First-principles data

[PBE+U] hexagonal BaFe12O19 (P63/mmc, no. 194): volume = 11.3 Å³ per atom [experiment: volume = 10.55 Å³/atom (diffraction)]
[r²SCAN-L] antifluorite Mg2Si: volume = 20.7 Å³ per atom [experiment: volume = 21.34 Å³/atom (diffraction)]
[r2SCAN meta-GGA] GGG (Gd3Ga5O12): volume = 11.9 Å³ per atom [experiment: volume = 11.87 Å³/atom (diffraction)]
[BEEF-vdW] Cr2(SO4)3 (R-3): volume = 12.9 Å³ per atom [experiment: volume = 12.30 Å³/atom (diffraction)]